With MACE-MPA-0 (machine-learned potential), we obtain for Mn2Pd5Cu in I4/mmm a modulus of rigidity (Hill average) of 58.68 GPa, a Young's modulus E in the Hill approximation of 154.6 GPa, an elastic modulus C11 of 225.2 GPa, an elastic modulus C12 of 71.91 GPa, an elastic modulus C13 of 124.0 GPa and an elastic modulus C33 of 177.3 GPa.
Calculations on CuPt-ordered GaP0.5As0.5 (at 0.5 GPa) with LDA yield a lowest ω_opt(Γ) (< 0 if imaginary) of 68.75 1/cm.
With HSE06, we obtain for M'-LuTaO4 in P2/c (-0.75% biaxial strain in the (010) plane) an extinction coefficient at 589 nm of 0.000.
Calculations on CuAg2SiSTe3 in Cm with PET-MAD-S 1.6 (machine-learned potential) yield a volume of 26.3 A^3/atom.
Calculations on Mg3CdZn2Te6 in Cm with r²SCAN yield a calculated direct gap Eg,dir of 2.108 eV.
Calculations on MgAu3Mn in P21/m with SevenNet-0 (machine-learned potential) (remark: without LO-TO splitting) yield a highest optical phonon frequency at Γ of 231 1/cm.
Calculations on SnNiRhPrSb in P4/nmm with PET-OMat-S (machine-learned potential) yield an elastic modulus C44 of 53.58 GPa, a polycrystalline Poisson's ratio ν (Hill average) of 0.320, a speed of sound (longitudinal, polycrystalline) of 4.301 km s⁻¹, a transverse sound velocity vt of the polycrystalline aggregate of 2.214 km s⁻¹ and an elastic-constant Debye temperature TD of 269.2 K.
With r²SCAN, we obtain for ordered Cd0.5Zn0.5Se in P3m1 a calculated direct gap Eg,dir of 1.231 eV. Experimentally, Cd0.5Zn0.5Se (alloy, F-43m) has a band gap of 2.1 eV (experimental value quoted from Adachi's 2009 compilation).
With r²SCAN, we obtain for In2Ag5 in P-1 a volume of 18.7 A^3/atom.
With r²SCAN, we obtain for V2TaHfO6 in R3 (remark: not the ground state) a volume of 11.4 A^3/atom.
With LDA, we obtain for α-AgGaO2 in R-3m (-0.8% uniaxial strain along [0001]) a volume of 11.5 A^3/atom. Measurements on unstrained AgGaO2 (Pna21) find a volume of 13.59 Å³/atom (293 K, diffraction).
With PBEsol, we obtain for HfCr4Se8 in P-3m1 an E_f of -0.64 eV atom⁻¹.
Calculations on Cd2Cr4CAs in P-3m1 with PBEsol (remark: not the ground state; doubtful) yield an elastic modulus C33 of 290.9 GPa, an elastic modulus C44 of 79.67 GPa, a polycrystalline Poisson's ratio ν (Hill average) of 0.272, a speed of sound (longitudinal, polycrystalline) of 5.870 km s⁻¹, a transverse sound velocity vt of the polycrystalline aggregate of 3.287 km s⁻¹ and an elastic-constant Debye temperature TD of 460.8 K.
Calculations on C6H6N4O2 in P-1 (at 2 GPa) with DD-r2SCANH yield a calculated direct gap Eg,dir of 5.591 eV.
With HSE06, we obtain for Ni3Fe8Mn in Pmmm (at 7.5 GPa) a volume of 11.7 A^3/atom.
With HSE06+D3, we obtain for YAlCl6 in C2 (-1% biaxial strain in the (001) plane) a unit cell dimension a of 6.378 Å, a length of lattice vector b of 11.05 Å, a lattice parameter c of 6.427 Å, a calculated density of 2.557 g/cm3, a mean nearest-neighbour (NN) spacing of 2.365 Å and a minimum distance from Cl to its nearest neighbors of 2.321 Å.